Calculated properties

NaCl-type cadmium sulfide, (001) biaxial strain, ε = +2% by PET-OMat-S (machine-learned potential) => energy relative to the unstrained cell 5.759 meV/atom, mean in-plane stress, positive in tension 2.168 GPa
wurtzite zinc sulfide [P6₃mc, No. 186], ε_[112̄0] = +1.2%, uniaxial by Stillinger-Weber (force field) => volume 19.8 Å³ per atom [experimental value: unstrained ZnS (P63mc): volume 19.81 Å³/atom (diffraction)]
Au3In [Pmmn], +1.5% biaxial strain in the (001) plane by r2SCAN => longest distance from In to its first shell of neighbours 3.056 Å, strain normal to the (001) plane -2.234 %
ZrSiO4 [I41/amd], +2% biaxial strain in the (110) plane by rigid-ion Morse (force field) => energy relative to the unstrained cell 9.209 meV/atom, mean in-plane stress, positive in tension 6.587 GPa